## TaTiO4 (Cmmm), +0.75% biaxial strain in the (100) plane
WC results
theoretical band gap: 0.00 eV

## Hf₂CN (P4/mmm), biaxially strained by -0.8% in the (001) plane
GGA-PBE results
remark: without LO-TO splitting
highest Γ-point phonon frequency: 549 cm-1

## K₄ZnP₂ (R3̄m), biaxially strained by +4.5% in the (0001) plane, cell otherwise fixed
GGA-PBEsol results
remark: doubtful
E_strained − E_unstrained: 16.42 meV per atom

## AlN (Fm-3m)
PBE+D3(BJ) results
average high-frequency dielectric constant: 5.144
experimental value: AlN (P63mc): electronic permittivity = 4.6

## YMnAl (P4/nmm)
GGA-PBEsol results
remark: without LO-TO splitting
highest Γ-point phonon frequency: 334 cm-1

## In₂GaAs₃ (P3m1)
PET-OMAD-S (machine-learned potential) results
modulus of rigidity (Hill average): 27.45 GPa
E_VRH: 70.67 GPa
c11: 97.12 GPa
c12: 36.81 GPa
c13: 30.63 GPa
c33: 108.1 GPa

## Zn₂GeSiN₄ (Pc), biaxially strained by +1.5% in the (001) plane
HSE06@PBE results
theoretical lowest direct bandgap: 4.026 eV

## Ga₂Al₂N₃As (Cm), +1.5% uniaxial deformation along [001], cell otherwise fixed
PET-OMAD-S (machine-learned potential) results
E_strained − E_unstrained: 2.154 meV per atom
stress along the uniaxial loading direction (positive for tension): 3.377 GPa

## GaAlN₂ (R3m)
GW (G0W0@PBE) results
theoretical band gap: 4.08 eV

## Ga₂AlP₃ (I4̄m2), biaxially strained by -0.75% in the (001) plane
GFN1-xTB (tight binding) results
E_strained − E_unstrained: 0.829 meV per atom
mean biaxial stress (tension positive): -0.809 GPa

## Ta3SbO10 (Pmm2)
PET-OMAD-S (machine-learned potential) results
cell volume per atom: 13.8 Å3/atom

## CuPt-type InGaAs₂, biaxially strained by +2% in the (0001) plane
GGA-PBE results
cell volume per atom: 27.6 Å3/atom

## TiSi₂O₆ (C222), at 12 gigapascals
DFT-LDA results
cell volume per atom: 13.6 Å3/atom

## SiGe₂N₄ (I4̄2d), biaxially strained by -1.5% in the (001) plane, cell otherwise fixed
GGA-PBEsol results
wavenumber of the lowest-lying optical phonon at the Brillouin zone centre (negative if imaginary): 165.5 cm-1
average high-frequency dielectric constant: 5.255
long-wavelength refractive index n_∞ averaged over polarisation directions: 2.292
n_e − n_o: 0.009

## PtPdSn₈ (C222)
GGA-PBEsol results
ΔH_f: -0.31 eV/atom

## ScCu₂GaO₄ (C2/m)
r2SCAN meta-GGA results
theoretical lowest direct bandgap: 1.688 eV

## WMo₃SeTe₇ (Pm)
DFT-LDA results
remark: doubtful: it includes the strain energy of another functional's geometry
ΔH_f: -0.26 eV/atom

## ScAl2GaO6 (R3)
MACE-MPA-0 (machine-learned potential) results
c44: 90.18 GPa
Hill-averaged Poisson ratio: 0.287
polycrystalline longitudinal sound velocity: 8.564 km s⁻¹
polycrystalline transverse sound velocity: 4.677 km s⁻¹
Debye temperature from elastic constants: 725.4 K

## NiCd₄ (I4/mmm)
PET-OMat-S (machine-learned potential) results
wavenumber of the lowest-lying optical phonon at the Brillouin zone centre (negative if imaginary): 44.67 cm-1

## CdHgS₂ (P3m1), [0001] axis strained uniaxially by -2%
GGA-PBEsol results
cell volume per atom: 25.0 Å3/atom

## cubic CsPbBr3 (Pm-3m)
GGA-PBEsol results
cell volume per atom: 40.6 Å3/atom
experimental value: volume = 40.45 Å³/atom (diffraction)

## WMoN₂ (P3̄m1), biaxially strained by +3.6% in the (0001) plane
r2SCAN meta-GGA results
electronic DOS in a window of about ±0.2 eV centered on the Fermi energy: 0.433 states/eV per atom
average electron speed at the Fermi level: 7.159 10⁵ m/s

## Ga₂Hf₃C₄P (R3m)
PET-MAD-S 1.6 (machine-learned potential) results
ΔH_f: -0.33 eV/atom

## RuCuAg (I4mm)
r2SCAN meta-GGA results
electronic DOS in a window of about ±0.2 eV centered on the Fermi energy: 0.889 states/eV per atom
average electron speed at the Fermi level: 3.785 10⁵ m/s

## wurtzite BP (P63mc)
DFT-LDA results
cell volume per atom: 11.3 Å3/atom
experimental value: BP (F-43m): volume = 11.77 Å³/atom (diffraction)

## GeSe, two-dimensional structure
PET-OMAD-S (machine-learned potential) results
wavenumber of the lowest-lying optical phonon at the Brillouin zone centre (negative if imaginary): 188.8 cm-1

## As₃Ga₃N₄Sb₂ (P3m1)
rVV10 results
electronic DOS in a window of about ±0.4 eV centered on the Fermi energy: 0.350 states/eV per atom

## Na₂H₃CO₄F (P2₁/m), biaxially strained by +2% in the (010) plane, cell otherwise fixed
vdW-DF-cx results
m_e*: 0.60 m₀

## In₂Sb₂Se₃Te₃ (Cm)
r²SCAN+rVV10 results
remark: doubtful
m_e*: 0.19 m₀

## NbVN₂ (P6̄), biaxially strained by +1.5% in the (0001) plane
GGA-PBEsol results
electronic DOS in a window of about ±0.4 eV centered on the Fermi energy: 0.195 states/eV per atom
E_strained − E_unstrained: 10.20 meV per atom
mean biaxial stress (tension positive): 11.05 GPa

## PtCu₃Sn₄ (P2/m)
DFT-LDA results
cell volume per atom: 18.5 Å3/atom

## YReRh₂Si₂ (Cmmm)
GGA-PBE results
cell volume per atom: 16.4 Å3/atom